First-principles data

| compound | symmetry | functional | calculated electronic band gap [eV] | expt. |
|---|---|---|---|---|
| tetragonal BeAl2SiN4 | No. 82 | HSE06 | 4.68 | - |
| KOCN | Pnma | r²SCAN | 4.95 | - |
| monoclinic NbSe2Br2 | No. 12 | HSE06 | 1.52 | - |
| ThBiSb | Pnma | r²SCAN | 0.00 | - |
| monoclinic ZnAlSbTe | No. 9 | HSE06 | 2.10 | - |
| Ba2BiNbO6 | R-3 | HSE06 | 3.11 | Ba2BiNbO6 (double perovskite, R-3): band gap 2.8 eV (film, 300 K, UV-vis-NIR absorption) |
| CsNaSn2O3 | R32 | HSE06 | 2.27 | - |
| trigonal Na2PbS2 | No. 164 | r²SCAN | 2.04 | - |
| NaOH | R3m | PBE0 | 5.62 | - |
| La2ThO4Te | P4/mmm | r²SCAN | 2.36 | - |
| tetragonal BaBeAs2 | No. 139 | r2SCAN+rVV10 | 0.00 | - |
| monoclinic BeB2CN4 | No. 8 | HSE06 | 4.48 | - |
| Na3PO3S | R3c | HSE06 | 5.25 | - |
| cubic HgGa2O4 | No. 227 | HSE06 | 2.20 | - |
| trigonal Rh3SBr7 | No. 156 | HSE06 | 2.14 | - |
| orthorhombic SrI2 | No. 62 | HSE06 | 4.38 | - |